DFT results

r2SCAN predicts that Co$_{12}$Cu$_2$Pd in C2/m (remark: the magnetic order is undecided) has a largest atom-resolved magnetic moment of 1.96 μ_B, a spontaneous magnetization of 1.54 T, an abs(P(E$_F$)) of 59 % and an E(lowest non-FM order) − E(FM) of 0.0 meV per magnetic atom.
r2SCAN predicts that Ba$_2$CaLaO$_{12}$Ru$_2$Ta$_2$ in P4$_2$/nnm (remark: the magnetic order is undecided) has a largest atom-resolved magnetic moment of 0.33 μ_B, a spontaneous magnetization of 0.05 T, an abs(P(E$_F$)) of 100 % and an E(lowest non-FM order) − E(FM) of 2.5 meV per magnetic atom.
r2SCAN predicts that Al$_3$Mn$_2$Si in P4mm (remark: the magnetic order is undecided) has a largest atom-resolved magnetic moment of 2.82 μ_B, a spontaneous magnetization of 0.00 T, an abs(P(E$_F$)) of 0.00 % and an E(lowest non-FM order) − E(FM) of -3 meV per magnetic atom.
r2SCAN gives AlCo$_3$Nb$_{20}$Pt$_6$ in Pm a largest atom-resolved magnetic moment of 1.52 μ_B, a spontaneous magnetization of 0.05 T and an E(lowest non-FM order) − E(FM) of -11 meV per magnetic atom.
r²SCAN+rVV10 gives Bi$_2$CoNi$_2$S$_2$ in C2/m a largest atom-resolved magnetic moment of 0.73 μ_B, a spontaneous magnetization of 0.00 T, an abs(P(E$_F$)) of 0.00 % and an E(lowest non-FM order) − E(FM) of -12 meV per magnetic atom.
r2SCAN predicts that Ga$_2$Zr$_3$ in P4/mbm has a largest atom-resolved magnetic moment of 0.57 μ_B, a spontaneous magnetization of 0.00 T, an abs(P(E$_F$)) of 0.00 % and an E(lowest non-FM order) − E(FM) of -31 meV per magnetic atom.
r²SCAN+U predicts that CuHfLiNd$_3$O$_{28}$S$_4$Te$_4$ in P1 (remark: 4f moments left out; the magnetic order is undecided) has a largest atom-resolved magnetic moment of 0.73 μ_B.
r2SCAN gives Cr$_8$O$_{24}$Y$_7$ in Cm a largest atom-resolved magnetic moment of 2.31 μ_B, a spontaneous magnetization of 0.00 T and an E(lowest non-FM order) − E(FM) of -12 meV per magnetic atom.
r²SCAN+rVV10 predicts that BaGa$_4$Y$_4$ in Pmmn (remark: the magnetic order is undecided) has a largest atom-resolved magnetic moment of 0.11 μ_B, a spontaneous magnetization of 0.04 T and an abs(P(E$_F$)) of 43 %.
r²SCAN+U predicts that GdKNi$_{12}$O$_{32}$Zn$_6$ in Cm (remark: the magnetic order is undecided) has a largest atom-resolved magnetic moment of 6.79 μ_B, a spontaneous magnetization of 0.15 T and an E(lowest non-FM order) − E(FM) of 0.0 meV per magnetic atom.
r²SCAN+U predicts that NiAlBO4 in Pnma has a largest atom-resolved magnetic moment of 1.71 μ_B, a spontaneous magnetization of 0.00 T and an E(lowest non-FM order) − E(FM) of -4 meV per magnetic atom.
r2SCAN gives perovskite NaO$_3$U a largest atom-resolved magnetic moment of 0.91 μ_B, a spontaneous magnetization of 0.00 T and an E(lowest non-FM order) − E(FM) of -10 meV per magnetic atom. Experimentally, it has an ordered moment of 0.2 μB (for U, roughly, at a low temperature, by neutron diffraction, on a powder).
r2SCAN gives A15 Ta3Au in Pm-3n (remark: the magnetic order is undecided) a largest atom-resolved magnetic moment of 0.07 μ_B, a spontaneous magnetization of 0.07 T, an abs(P(E$_F$)) of 1 % and an E(lowest non-FM order) − E(FM) of 0.9 meV per magnetic atom.
r²SCAN+rVV10 predicts that BrCd$_8$Cu$_{16}$MoSe$_7$Sn$_7$Te$_{24}$ in Cm (remark: the magnetic order is undecided) has a largest atom-resolved magnetic moment of 2.13 μ_B, a spontaneous magnetization of 0.02 T and an E(lowest non-FM order) − E(FM) of 0.0 meV per magnetic atom.
r²SCAN+rVV10 predicts that Cs$_3$Pt$_4$Sn$_2$ in Fmm2 (remark: the magnetic order is undecided) has a largest atom-resolved magnetic moment of 0.06 μ_B, a spontaneous magnetization of 0.02 T and an abs(P(E$_F$)) of 19 %.
r²SCAN+rVV10 gives FeW4(N2)2(N3)22Br in P1 a largest atom-resolved magnetic moment of 3.09 μ_B, a spontaneous magnetization of 0.01 T and an E(lowest non-FM order) − E(FM) of -25 meV per magnetic atom.